Task: estimate the r2SCAN+rVV10 result for the (110) surface plane of La₃CBi (Pm3̄m).
Answer: E_vac − EF 2.49 eV

Q: What does r²SCAN give for KW6N9 (P-62m)?
A: The cell volume per atom is 13.2 Å³ per atom.

Q: What does HSE give for MgBeTe₂ (Pna2₁)?
A: The calculated minimum direct energy gap is 3.26 eV and the calculated band gap including spin-orbit coupling is 2.98 eV.

Task: estimate the RPBE result for the (001) surface plane of CsPt₃Ga₄ (P4/mmm) (remark: relaxed again to a volume 10% larger than its try's).
Answer: H adsorption energy (RPBE) -0.01 eV

Q: What does r²SCAN give for the (105) surface plane of MnCo₂ (I4/mmm)?
A: The surface energy is 2.52 J/m2.

Task: estimate the r2SCAN+U result for Mn2InSbO6 (P1).
Answer: maximum local moment m_max 4.20 μB, spontaneous magnetization 0.00 T and energy of the lowest non-ferromagnetic order relative to the ferromagnetic state -12 meV per magnetic atom
As measured, Mn2InSbO6 (alloy, R3) has an ordered moment of 3.2 μB (for Mn, 2 K, neutron powder diffraction).

Task: estimate the r2SCANh result for Ca₂₃PbW₇PoO₄₈ (P1̄).
Answer: magnetic moment per atom 0.00 Bohr magnetons per atom

Q: What does HSE give for NaY₁₅In₁₅AsO₄₈ (P1)?
A: The ρ_calc is 6.39 g/cm^3.

Task: estimate the r²SCAN result for MnAu₅In (Cm).
Answer: heat of formation -0.20 eV/atom

Task: estimate the r²SCAN result for Cu₂VBr₅ (Cm).
Answer: heat of formation -0.76 eV/atom

Q: What does r2SCAN+rVV10 give for Ti₂CBi (P6₃/mmc)?
A: The cell volume per atom is 15.8 Å³ per atom.

Q: What does r²SCAN give for Hf₃NiPt₂ (Cmcm)?
A: The heat of formation is -0.97 eV/atom.

Q: What does r²SCAN give for Ir₄Cu₂Ga₉ (R3)?
A: The heat of formation is -0.39 eV/atom.

Q: What does HSE give for KCuZrS₃ (Cmcm)?
A: The calculated electronic band gap is 1.49 eV.
As measured, it has an optical gap of 1.4 eV (at an unstated temperature, by diffuse reflectance, on a powder).

Task: estimate the r²SCAN result for Lu₈O₁₁ (Cc).
Answer: shear modulus of elasticity 68 GPa and Young's modulus E 177 GPa

Task: estimate the HSE result for GaAl6Sb7 (R3).
Answer: calculated minimum direct energy gap 2.07 eV and calculated band gap including spin-orbit coupling 1.47 eV

Task: estimate the HSE result for BaInSe (P4/nmm).
Answer: calculated electronic band gap 0.00 eV

Q: What does r2SCAN+rVV10 give for Ca₂PbF₆ (Pnma)?
A: The B0 is 80 GPa.

Task: estimate the r2SCAN+rVV10 result for the (112̄0) surface plane of Rb₂Na (P6₃/mmc) (remark: perhaps lowered by a distortion).
Answer: surface energy 0.08 J/m2

Task: estimate the G0W0 with spin-orbit coupling result for Li4Ta7PoO22 (R-3).
Answer: calculated electronic band gap 2.28 eV

Q: What does r²SCAN give for the (110) surface of La3IrO6 (P21/c) (remark: may be polar)?
A: The surface energy is 1.00 J/m2.

Task: estimate the GGA-PBEsol result for BaSc₅Ru₄ (P4/nmm).
Answer: shear modulus of elasticity 23 GPa and Young's modulus E 59 GPa

Task: estimate the r2SCAN+U+rVV10 result for the (101̄1) surface plane of Bi₂W₃O₁₂ (P6₃) (remark: perhaps lowered by a distortion).
Answer: surface energy 0.66 J/m2

Q: What does HSE06 (on a learned potential's structures, which DFT didn't relax again where its forces were small, with any size correction from that potential's own relaxations, and in HSE06's lattice) give for Cs₃K(SO₄)Te (P2₁/m)?
A: The HSE06-calculated migration energy Em of Cu_i along the easiest route is 0.29 eV.

Task: estimate the HSE result for Na₄W₅S₂₀ (P1).
Answer: calculated electronic band gap 1.90 eV

Q: What does r²SCAN give for Hf₃As₂ (Pnma)?
A: The magnetic moment per atom is 0.00 Bohr magnetons per atom.

Task: estimate the r2SCAN+rVV10 result for NaScTe₂ (R3̄m).
Answer: ρ_calc 4.72 g/cm^3, E_hull (compound itself excluded from the hull) -96 meV/atom and cohesive energy (E_coh) 3.99 eV/atom

Task: estimate the r²SCAN result for Sc2HfCo4Ge2Si2 (Immm).
Answer: heat of formation -0.65 eV/atom

Task: estimate the r2SCAN+rVV10 result for YSb₃Te₆ (P2₁/m).
Answer: B0 29 GPa

Q: What does HSE give for AgVF₆ (C2/m)?
A: The calculated minimum direct energy gap is 2.17 eV and the calculated band gap including spin-orbit coupling is 2.10 eV.

Q: What does HSE06+D3 give for Mg₄CdTe₅ (I4̄m2)?
A: The magnetic moment per atom is 0.00 Bohr magnetons per atom.

Task: estimate the r²SCAN result for the (101̄4) surface plane of dysprosium borate (R3̄c) (remark: 4f levels left out).
Answer: E_vac − E_VBM 6.04 eV